Simulation summary

1. TiV₈Mo₃ (P3m1), tantalum atom occupying a vanadium lattice site (Ta_{V}) (site 1 of 4), sublattice concentration 1/24: PBEsol energy of substitution 0.56 eV
2. Nb₂AgF₁₂ (P1̄): rVV10 E_f -2.81 eV atom⁻¹
3. SrCuMnGe₂ (I4̄m2): PBEsol (remark: without LO-TO splitting) highest Γ-point phonon frequency 250 1/cm
4. ZrB12 (Fm-3m), (001) surface, 11.0 Å film: HSE06 work function 5.28 eV
5. ordered In₀.₂₅Ga₀.₇₅P (P4̄m2), neutral gallium-on-indium antisite (Ga_{In}), 32-atom supercell, elemental reference states: r2SCAN defect formation energy -0.37 eV
6. YSeF (P63/mmc): HSE06 V/N 18.2 A^3/atom; vs experimental value: YSeF (Pnma): volume 21.28 Å³/atom (diffraction)
7. MnFe₂PtNi₂ (P4mm), (110) slab, 5.6 Å thick film: N12 (remark: not the ground state) work function 4.39 eV
8. ordered Sc₇Hf₀.₅Ti₀.₅ (Amm2), neutral missing scandium atom (v_{Sc}) (site 7 of 7), calculated in a cell of 32 atoms: r2SCAN+SOC density of states within about 0.4 eV of the Fermi energy 1.560 states/eV per atom
9. SrCoGe₂ (R3̄m), (112̄0) slab, 6.0 Å thick film: r2SCAN (remark: doubtful: the cell isn't fully relaxed) density of states within about 0.2 eV of the Fermi energy 0.308 states/eV per atom, spin polarisation near the Fermi level 10.44 %, largest local spin magnetic moment μ_spin 1.803 μB
10. AgHg₂InS₄ (I4̄2m): r2SCAN (remark: doubtful: the gap is so narrow that the bands may be inverted) direction-averaged hole mass mh (harmonic mean) 0.123 mₑ
11. Ba2ZnNAs (P21/m): PBEsol (remark: doubtful) CBM effective mass 0.63 mₑ
12. Pt₂Co₃Cu₃ (C222): PBEsol density of states within about 0.4 eV of the Fermi energy 1.109 states/eV per atom, spin polarisation near the Fermi level -64.57 %, VRH shear modulus G 79.23 GPa, E_VRH 211.5 GPa, frequency of the highest optical mode at Γ in the computed cell 273.0 1/cm, largest local spin magnetic moment μ_spin 1.787 μB
13. MgSc₅Ir₄ (P4/mmm), (101) slab, 12.3 Å thick film: r2SCAN γ_surf 2.11 J m-2
14. ordered InTe₀.₂₅Se₀.₅S₀.₂₅, two-dimensional crystal: r2SCAN CBM depth below vacuum 4.24 eV
15. La3RuTe (C2/m): r2SCAN E_f -0.86 eV atom⁻¹
16. FrK2H3 (P-3m1), (11-20) surface, 8.3 Å film: HSE06 CBM depth below vacuum 0.79 eV
17. Sn2S3Se (Cm): HSE06@PBE computed lowest direct bandgap 1.991 eV
18. NbS₂H, selenium atom occupying a sulfur lattice site (Se_{S}) in a sheet, sublattice concentration 1/18: PBEsol (remark: doubtful) ionization potential (IP) 6.68 eV
19. Ba₂SrAu₆ (P3̄1m), neutral missing barium atom (v_{Ba}), 27-atom supercell, elemental reference states: SevenNet-l3i5 (machine-learned potential) defect formation energy 2.72 eV
20. ordered CdS₀.₁₂₅Se₀.₂₅Te₀.₆₂₅ (Pmm2), neutral missing cadmium atom (v_{Cd}) (next to 2 Se and 2 Te), calculated in a cell of 32 atoms: r2SCAN mean radial shift ⟨Δr⟩ of the defect's first neighbours (negative if inward) -0.256 Å, greatest distance moved by any host atom 0.418 Å
21. Zr₄CSb₂As (P3̄m1), (112̄0) slab, 7.2 Å thick film: HSE06 density of states within about 0.2 eV of the Fermi energy 0.440 states/eV per atom
22. NbPtGe (Pnma), (010) slab, 5.9 Å thick film: r2SCAN average nearest-neighbor distance 2.509 Å, geometric slab thickness excluding atomic radii 4.530 Å, minimum distance between any two atoms 2.450 Å
23. MoVS₃Se (Pmm2), neutral copper interstitial (Cuᵢ), calculated in a cell of 24 atoms: r2SCAN density of states within about 0.4 eV of the Fermi energy 0.413 states/eV per atom
24. TaAlCu₄ (F4̄3m): PBEsol density of states within about 0.4 eV of the Fermi energy 0.709 states/eV per atom